Formula & Symmetry & System & Theory & Remark & Result & experiment \\
\hline
HfSeS & P-3m1 & +3% biaxial strain in the (0001) plane, other dimensions held & PET-MAD-S 1.6+D3(BJ) (machine-learned potential) & without LO-TO splitting & highest Γ-point phonon frequency 303 cm⁻¹ & - \\
Zr3TiS4Se4 & P3m1 & - & r²SCAN0 & doubtful: the step to a band edge, which was taken from another method's bands, may not hold here & calculated E_gap 1.66 eV & - \\
Mn3Co3Ga2 & No. 115 & - & PBEsol & - & calculated E_gap 0.00 eV & - \\
Lu4Ti3O12 & R-3 & -1% biaxial strain in the (0001) plane & optB88-vdW & doubtful & directionally averaged hole effective mass (harmonic mean) 0.990 m₀ & - \\
Ni4Zr2Si4Ge & Ibam & - & PBE & - & net magnetization 0.00 μB per atom & - \\
ZrCo6Si6 & No. 191 & - & GFN1-xTB (tight binding) & without LO-TO splitting & highest Γ-point phonon frequency 548 cm⁻¹ & - \\
8H-SiC & P63mc & -1% biaxial strain in the (0001) plane & GFN1-xTB (tight binding) & - & average volume per atom 11.1 A^3/atom & unstrained SiC (8-layer polytype, P63mc): volume 10.34 Å³/atom (diffraction) \\
YInGa2Al2P6 & No. 8 & - & GLLB-SC & - & calculated Eg^dir 2.240 eV & - \\